DFT results

Zr2Pt2GeSi [R3m]; PBEsol; theoretical minimum direct band gap 1.588 eV
WSSe [R3m], sheet, 2 layers; PBE+D3(BJ); theoretical minimum direct band gap 1.113 eV; vs measured: WSSe (alloy, P63/mmc): optical gap 1.77 eV (1 layer, micro-photoluminescence peak)
δ-GaSe [P6_3mc], sheet, 2 layers; LDA; theoretical minimum direct band gap 1.349 eV; vs measured: GaSe (P63mc): band gap 3.0 eV (film, 2 layers, 77 K, scanning tunnelling spectroscopy)
B1 NaCl(001) slab, 5.6 Å film; SCAN; theoretical minimum direct band gap 5.929 eV; vs measured: bulk NaCl (Fm-3m): band gap 8.5 eV
Sc2InN3, (001) film, about 10 Å thick ({110} on the underlying cubic axes), with Y for the outermost Sc; HSE06; theoretical minimum direct band gap 1.315 eV
PtS2 [P-3m1], sheet, 2 layers; PBE+D3(BJ); theoretical minimum direct band gap 1.165 eV
InGaAlN3(001) slab [P2_1], 9.8 Å film; HSE06@PBE; theoretical minimum direct band gap 2.916 eV
SnSSe [P2/m], sheet, 2 layers; GLLB-SC; theoretical minimum direct band gap 1.740 eV